Ba4Ag3Ge20 [Pm-3n] / SCAN / E_form: -0.3 eV per atom
B33 HfPt / revPBE / E_form: -1.1 eV per atom; vs measured: formation enthalpy = -226 kJ/mol (experimental value quoted from Gachon et al.)
lawrencite (FeCl2) [R-3m] / PBE+D3 (remark: D3 may have made this false) / E_form: -0.9 eV per atom; vs measured: formation enthalpy = -341.79 kJ/mol (298.15 K)
B1 NaI / rev-vdW-DF2 / E_form: -1.3 eV per atom; vs measured: formation enthalpy = -1.492 eV/atom (298 K, thermochemical table)
FePS3 [C2/m] / r²SCAN / E_form: -0.4 eV per atom
RuSe2 [Pa-3] / MS2 / E_form: -0.5 eV per atom; vs measured: formation enthalpy = -175.3 kJ/mol (298.15 K, weighted average of second- and third-law evaluations, selenium vapour pressure)
BiCdO2Cl [P21/m] / PBE+D3 / E_form: -1.3 eV per atom
antifluorite Li2Se / r2SCANh / E_form: -1.5 eV per atom; vs measured: formation enthalpy = -420.1 kJ/mol (298 K)
NaVSi2O6 pyroxene / vdW-DF2 / E_form: -2.8 eV per atom
monoclinic Cu2GeS3 / revTPSS / E_form: -0.2 eV per atom; vs measured: formation enthalpy = -213.7 kJ/mol, or -0.3691 eV/atom (298 K, EMF)
chalcopyrite AgAlS2 [I-42d] / GGA-PBE / E_form: -0.8 eV per atom
rutile-type NiF2 / PBE0 / E_form: -2.5 eV per atom; vs measured: formation enthalpy = -667.3 kJ/mol (298 K)
LaAl [Cmcm] / r²SCAN / E_form: -0.5 eV per atom
C15 LaRh2 / GGA-PBEsol / E_form: -0.7 eV per atom
full-Heusler Ru2MnGe / B3LYP / E_form: -0.3 eV per atom
zinc-blende BeTe / r2SCANh / E_form: -0.5 eV per atom
Na2Mg(CO3)2 [R-3] / vdW-DF-cx / E_form: -2.0 eV per atom
FeGa3 [P42/mnm] / rVV10 / E_form: -0.2 eV per atom; vs measured: formation enthalpy = -99.2 kJ/mol (powder, 298 K, direct synthesis calorimetry)
CeVO4 [I4_1/amd] / rVV10 / E_form: -3.2 eV per atom
smithsonite (ZnCO3) [R-3c] / r2SCAN+rVV10 / E_form: -1.6 eV per atom; vs measured: formation enthalpy = -812.78 kJ/mol (smithsonite, 298 K)
cubic CaF2 / PET-MAD (a learned potential that was trained on r2SCAN), at its own relaxed structure and not DFT's / E_form: -4.3 eV per atom; vs measured: formation enthalpy = -290.2 kcal/mol (298 K)
zircon-type LuPO4 [I41/amd] / HSEsol / E_form: -3.2 eV per atom; vs measured: formation enthalpy = -1956 kJ/mol (powder, 298.15 K, oxide-melt solution calorimetry)
La4FeSb2Se10 [Pbcm] / r2SCAN+rVV10 / E_form: -1.5 eV per atom
NdPO4 [P21/c] / revPBE / E_form: -2.8 eV per atom; vs measured: formation enthalpy = -1965 kJ/mol, or -3.394 eV/atom (monazite, powder, 298.15 K, high temperature drop solution calorimetry)